Within rVV10, MnS2 (R-3m) (remark: without LO-TO splitting) is found to have a highest optical phonon frequency at Γ of 341 cm-1. In experiments on MnS2 (pyrite, Pa-3), the highest zone-centre phonon is 480 cm⁻¹ (powder, Raman scattering in diamond anvil cell).